DFT results

O$_{7}$Si$_{2}$SrZr [Cmcm, #63] by rigid-ion Morse (force field) -> bulk modulus B 123 GPa
AlSi$_{3}$Sr$_{2}$ [P$\bar{6}$m2, #187], at the lattice parameters of Sr$_{2}$Ga$_{3}$Al by GGA-PBEsol -> polarization-averaged intraband plasma energy 4.366 eV, ħω_p,ab 4.980 eV, free-carrier plasma energy in the c direction 2.752 eV, directionally averaged resistivity–mean free path product 17.77 10⁻¹⁶ Ω m², in-plane ρ$_{0}$ × λ (⊥ c) 14.16 10⁻¹⁶ Ω m², ρ × λ parallel to the c axis 36.32 10⁻¹⁶ Ω m²
CaZnN [P42/mmc] by SevenNet-l3i5 (machine-learned potential) (remark: without LO-TO splitting) -> highest-frequency Γ mode without LO–TO splitting 558 cm⁻¹
Mg$_{2}$O$_{3}$Zn [Immm, #71] by GGA-PBEsol -> E$_{form}$ -2.3 eV/atom
tetragonal strontium magnesium gold silicide (SrMgAuSi2) [I-4m2, #119] by r²SCAN -> resistivity ρ at 300 K 13 μΩ cm
epsilon-FeSi-type NiSi, +2.4% uniaxial deformation along [111] by r²SCAN -> a-axis lattice constant 4.478 angstrom, calculated density 6.423 g/cm³, average nearest-neighbor distance 2.341 angstrom, d$_{min}$(Si–first shell) 2.330 angstrom, longest Si–X distance (X = first-shell neighbor) 2.443 angstrom, mean strain normal to the load axis -0.775 %; vs measured: unstrained NiSi (B31 (MnP type), Pnma): density 5.86 g/cm³
Mg3ZnO4 [P-6m2] by HSE -> theoretical lowest direct band-gap energy E$_{dir}$ 4.399 eV
HfPtSe2Te2 [Pm] by LDA -> cell volume per atom 24 Å³ per atom
CsNaI2 [P4/nmm] by HSE -> E$_{form}$ -1.6 eV/atom
AlCuTiZn [F$\bar{4}$3m, #216], at the lattice parameters of TiPdZnAl by HSE -> theoretical bandgap 0.0 eV
Ga$_{2}$Se$_{3}$ [C2/m, #12] by r2SCAN+D3(BJ) -> cell volume per atom 25 Å³ per atom; vs measured: Ga2Se3 (Cc): volume 24.56 Å³/atom (diffraction)
ordered RbAgSe$_{0.5}$Te$_{0.5}$ [P$\bar{6}$m2, #187], (10$\bar{1}$0) in-plane biaxial strain of -1% by HSE -> theoretical lowest direct band-gap energy E$_{dir}$ 0.674 eV, E(ε) − E(0) 0.978 meV atom⁻¹, average in-plane normal stress (+ tensile, − compressive) -0.484 GPa
AgInSe$_{4}$Zn$_{2}$ [I$\bar{4}$2m, #121] by WC -> theoretical bandgap 0.3 eV
InGa6P7 [Imm2], +1.6% biaxial strain in the (001) plane by GFN1-xTB (tight binding) -> cell volume per atom 23 Å³ per atom
BaS2 [I4/mcm] by HSE -> theoretical lowest direct band-gap energy E$_{dir}$ 2.599 eV
AlCuRh$_{2}$ [P4/mmm, #123], at the lattice parameters of Ni$_{2}$CuAl by r²SCAN -> average nearest-neighbor distance 2.478 angstrom, mean Rh-site bond distance (CN = 12) 2.516 angstrom